Simulation summary

Calculations on GaRhZr in P6$_3$/mmc with vdW-DF-C09 yield a V/N of 16 Å^3/atom.
With r²SCAN+rVV10, we obtain for MoSiO$_2$ in P3m1 a V/N of 11 Å^3/atom.
With PET-OMat-S (machine-learned potential), we obtain for MnCs$_2$F$_5$ in P4/mmm (+0.5% (001) biaxial strain) (remark: not the ground state) a V/N of 23 Å^3/atom.
Calculations on MnIn$_3$Mg$_2$S$_8$ in R-3m (at 1.5 GPa) with CHGNet 0.3.0 (machine-learned potential) yield a V/N of 22 Å^3/atom.
Calculations on Ga$_3$U in P4/mmm with MACE-MPA-0 (machine-learned potential) (remark: not the ground state) yield a V/N of 20 Å^3/atom. When Ga3U (Pm-3m) is measured, the volume is 19.16 Å³/atom (diffraction).
Calculations on RbCsBr$_2$Cl$_4$ in R-3m with MS0 yield a V/N of 33 Å^3/atom.
With DFT (PBEsol), we obtain for GaCo$_2$Sc$_3$ in P4/mmm (moments aligned ferromagnetically) a V/N of 16 Å^3/atom.
With DFT (r2SCAN), we obtain for plattnerite (lead(IV) oxide) (+2% (001) biaxial strain) a V/N of 15 Å^3/atom. Experiment gives unstrained PbO2 (P42/mnm) a volume of 13.87 Å³/atom (diffraction).
Calculations on Pd$_2$IrLa$_3$Mg$_3$ in P-62m with PET-OMat-S (machine-learned potential) yield a V/N of 24 Å^3/atom.
Calculations on Re$_2$MoB$_4$ in Immm with PET-OMat-S (machine-learned potential) yield a V/N of 10 Å^3/atom.
Calculations on Al$_3$CuNiPtZr$_3$ in P-6 with DFT (r2SCAN) yield a V/N of 17 Å^3/atom.
With DFT (PBEsol), we obtain for Hf5TiRh8In2 in P2/m (+2.4% biaxial strain in the (100) plane) a V/N of 17 Å^3/atom.
With DFT (PBEsol), we obtain for SnGeSe$_2$ in Imma a V/N of 24 Å^3/atom.
Calculations on RuCs$_2$Cl$_5$Br in I4mm (-0.75% [100] uniaxial strain) with DFT (PBEsol) yield a V/N of 29 Å^3/atom.
With DFT (r2SCAN), we obtain for CuBaTeO$_6$ in P312 a V/N of 15 Å^3/atom.
Calculations on YCuO3 in R-3c (+1.6% biaxial strain in the (0001) plane) with SevenNet-l3i5 (machine-learned potential) yield a V/N of 11 Å^3/atom.